Simulation summary

Calculations on Mg2Zn3Se4Te (space group R3m) with DFT-r2SCAN yield a volume of 25 Å³/atom.

Calculations on TiCo4Au (space group F-43m, no. 216) with DFT-r2SCAN (remark: doubtful) yield a volume of 13 Å³/atom.

Calculations on K3RbCu2Sb2 (space group Pm, no. 6) with HISS yield a volume of 34 Å³/atom.

With BEEF-vdW, we obtain for MgCdZn2S4 (space group Cm, no. 8) a volume of 23 Å³/atom.

Calculations on TaV2N3 (space group P63mc, no. 186) with DFT-r2SCAN yield a volume of 11 Å³/atom.

With DFT-PBEsol, we obtain for Nb (space group Fddd) a volume of 18 Å³/atom. As measured, Nb (Im-3m) has a volume of 17.98 Å³/atom (diffraction).

Calculations on Cd6SeS3Te2 (space group C2, no. 5) with DFT-HSE06 yield a volume of 29 Å³/atom.

Calculations on Y2ZnGa (space group P4/mmm, no. 123) with DFT-PBEsol yield a volume of 22 Å³/atom.

With DFT-PBEsol, we obtain for Sn4Pb (space group I4/m, no. 87) a volume of 27 Å³/atom.

With MS0, we obtain for CaYPt2 (space group P4/mmm, no. 123) (-0.75% uniaxial strain along [001]) a volume of 21 Å³/atom.

With vdW-DF, we obtain for LiBa2AgBr6 (space group R3, no. 146) a volume of 34 Å³/atom.

With r2SCAN+SOC, we obtain for LaRhAs (space group I41md, no. 109) (-2.25% biaxial strain in the (001) plane) a volume of 22 Å³/atom. Measurements on unstrained LaRhAs (I41md) find a volume of 21.84 Å³/atom (diffraction).

Calculations on NbRuCu (space group I4mm) with r2SCAN-L yield a volume of 15 Å³/atom.

With DFT-HSE06, we obtain for BaRhSbO6 (space group P312) a volume of 15 Å³/atom.

Calculations on V4GaC2P (space group P-6m2, no. 187) with OFR2 yield a volume of 11 Å³/atom.

Calculations on Na2PbSnCl6 (space group R3, no. 146) with DFT-r2SCAN yield a volume of 29 Å³/atom.